According to GGA-PBEsol, ZrWN2 (space group P-6) has a heat of formation of -1.16 eV atom⁻¹.
At the GGA-PBEsol level, Mg2HgO3 (space group P4_2/mmc) shows a volume per atom of 16.9 Å^3/atom.
At the GGA-PBEsol level, YRh2Sn (space group I4/mmm) shows an elastic modulus C13 of 135.0 GPa, an elastic modulus C33 of 197.8 GPa, an elastic modulus C44 of 68.77 GPa, a νH of 0.338, a polycrystalline longitudinal sound velocity of 4.843 km s⁻¹ and a polycrystalline transverse sound velocity of 2.397 km s⁻¹.
According to revTPSS, Rb2KTlCl4 (space group P2/m) (remark: doubtful: it includes the strain energy of another functional's geometry) has a heat of formation of -1.74 eV atom⁻¹.
At the GGA-PBEsol level, In5Ga2P5As2 (space group R3m) (at 3 GPa) shows a calculated minimum direct energy gap of 0.259 eV.
According to HSE06+D3(BJ), zirconium triselenide (space group P2_1/m) has a volume per atom of 22.5 Å^3/atom. When it is measured, the volume is 23.74 Å³/atom (diffraction).
At the HSEsol level, Hf2Si (space group I4/mcm) (+1.2% biaxial strain in the (001) plane) shows a calculated Eg of 0.00 eV.
According to PET-MAD-S 1.6 (machine-learned potential), TlSnGaF6 (space group P3) has a heat of formation of -2.54 eV atom⁻¹.
According to MACE-MPA-0 (machine-learned potential), Pb3ZnSeTe3 (space group Pm) has a G_VRH of 4.51 GPa, a Hill-averaged Young's modulus of 12.86 GPa, a νH of 0.427, a polycrystalline longitudinal sound velocity of 2.314 km s⁻¹, a polycrystalline transverse sound velocity of 0.827 km s⁻¹ and a Debye temperature (elastic) of 84.56 K.
According to GGA-PBEsol, ScPtPdIn (space group F-43m) (-1.2% biaxial strain in the (111) plane) has a volume per atom of 16.9 Å^3/atom.
According to PBEsol+D3(BJ), BiNO2F6 (space group Cmmm) (at 1.5 GPa) has a calculated minimum direct energy gap of 2.085 eV.
According to GGA-PBEsol, Y3ScCu4 (space group P4/mmm) (on the lattice of Y3ScIr4) has a density of states within about 0.2 eV of the Fermi energy of 0.647 states/eV per atom.
At the r²SCAN level, Cd4Zn2Se2Te3S (space group P1) shows a heat of formation of -0.67 eV atom⁻¹.
At the PBEsol+D3(BJ) level, LaFBr2 (space group P6_3/mmc) (-0.75% uniaxial strain along [11-20]) (remark: doubtful: it relaxed to a cell whose proportions differ from the given one's by over 8%) shows a volume per atom of 24.3 Å^3/atom.
At the HSE level, SrAg5 (space group P6/mmm) (+3% biaxial strain in the (11-20) plane, other dimensions held) shows a density of states within about 0.2 eV of the Fermi energy of 0.331 states/eV per atom, a total energy per atom referenced to zero strain of 15.54 meV/atom and an average in-plane normal stress (+ tensile, − compressive) of 3.396 GPa.
According to BEEF-vdW, Ag2WSe4 (space group I-42m) (remark: doubtful: it relaxed to a cell whose proportions differ from the given one's by over 8%) has a heat of formation of -0.21 eV atom⁻¹.
At the PET-OMat-S (machine-learned potential) level, TiAlSb (space group P4/nmm) shows a volume per atom of 19.7 Å^3/atom.
At the GGA-PBEsol level, NiCu (space group C2/m) shows a density of states within about 0.4 eV of the Fermi energy of 1.162 states/eV per atom and a maximum phonon frequency at Γ (simulation cell) of 297.7 cm-1.
According to TM, ordered Sc0.5Al0.5N (space group R3m) has a calculated Eg of 2.63 eV.
At the r2SCAN-L level, Ti3Mo2 (space group R-3m) (-1% biaxial strain in the (0001) plane) shows a volume per atom of 16.1 Å^3/atom.
According to r²SCAN, Ba2CoSi (space group R3m) (remark: without LO-TO splitting) has a highest phonon wavenumber at q = 0 (without LO–TO splitting) of 286 cm-1.
According to MACE-MPA-0 (machine-learned potential), KNbSe3 (space group R-3) (remark: doubtful) has a frequency of the lowest Γ-point optical mode (negative values denote imaginary frequencies) of 11.15 cm-1.
At the r²SCAN level, Ta2AuSi (space group P4/mmm) shows a calculated Eg of 0.00 eV.
According to RPA@r2SCAN, NaC2N2Br (space group C2/m) (remark: doubtful: it includes the strain energy of another functional's geometry) has a heat of formation of 0.06 eV atom⁻¹.